First-principles data

calcium tin fluoride Ca3SnF2 in Cmcm by HSE06 -> average volume per atom 23.2 Å³/atom
NbN in Cmcm by MACE-MPA-0 (machine-learned potential) -> average volume per atom 10.9 Å³/atom [measured: NbN (Fm-3m): volume 10.47 Å³/atom (diffraction)]